Calculated properties

LaScO3 (R-3c)
functional: LAK
mean atomic volume: 13.7 Å^3/atom
measured: LaScO3 (Pnma): volume 13.31 Å³/atom (diffraction)

cubic Pt7Au (Fm-3m)
functional: EAM (force field)
mean atomic volume: 15.3 Å^3/atom

monoclinic Cs2TiBrI4Cl (Cm)
functional: optB88-vdW
mean atomic volume: 39.5 Å^3/atom

orthorhombic ZrTi2N3 (Immm)
functional: PET-OMAD-S (machine-learned potential)
mean atomic volume: 10.2 Å^3/atom